DFT results

compound; symmetry; system; method; result; measured
Ca10VO4(PO4)5F2; Pm; -; DFT (r2SCAN); volume 13 Å3/atom; -
Zr24Ti8InPb18C16As(0001) surface; P3m1; slab: large; the study of adsorption in BEEF-vdW (on RPBE's structures); BEEF-vdW uncertainty in the adsorption energy of OH 0.17 eV; -
KSr4Ti2Ta6Ru16Sn8; I4/mmm; -; r2SCAN+rVV10; heat of formation -0.5 eV/atom; -
Co2TaAl; P4/mmm; -; DFT (r2SCAN); "largest atom-resolved magnetic moment 1.18 μ_B; magnetization 0.45 T; absolute DOS spin polarization at EF 90 %; magnetic energy difference ΔE = E_other − EFM (lowest-energy other order) 64 meV per magnetic atom"; "Co2TaAl (L2_1, Fm-3m): saturation moment per atom 0.375 μB; Co2TaAl (Fm-3m): ordered moment 0.75 μB (for Co)"
RuPt4; P4/nmm; -; DFT (r2SCAN); heat of formation 0.0 eV/atom; -
Sc3N2S; P6_3/mmc; -; DFT (r2SCAN); "modulus of rigidity 124 GPa; elastic modulus 298 GPa"; -
Nb6CoGa3; Amm2; -; DFT (r2SCAN); volume 16 Å3/atom; -
ZrSnO3; P2_1/c; -; DFT (r2SCAN); calculated bandgap energy 2.5 eV; -
W2Re(100) surface; C2/m; -; DFT (r2SCAN); work function φ 5.0 eV; -
Ta3Se; P4/ncc; -; r2SCAN+rVV10; magnetic moment per atom 0.0 Bohr magnetons per atom; -
CsBa2TcO6; P2_1/c; -; hybrid DFT (HSE06); calculated minimum direct energy gap 2.45 eV; -
CdSb2; I4_122; -; hybrid DFT (HSE06); "calculated minimum direct energy gap 0.75 eV; calculated energy gap including spin-orbit interaction 0.33 eV"; -
Cu2Al2Te3Se; P222_1; -; HSE06 with spin-orbit coupling where it matters, averaged at 300 K, over all directions; direction-averaged hole mass from HSE06 0.59 m0; -
Na7O3(OH); P4/nmm; -; r2SCAN+rVV10; exfoliation energy (E_exf) 13.6 meV/Å²; -
Sr12Ca4BiAs3Te10; Pm; -; r2SCAN+rVV10; volume 35 Å3/atom; -
Co6GeB2; Immm; double counting: fixed, kelvin: 600; r2SCAN+DMFT at 600 K with a fixed double counting, paramagnetic; "energy gap from paramagnetic DMFT 0.0 eV; largest long-time local moment (z component, paramagnetic DMFT) 0.42 μ_B"; -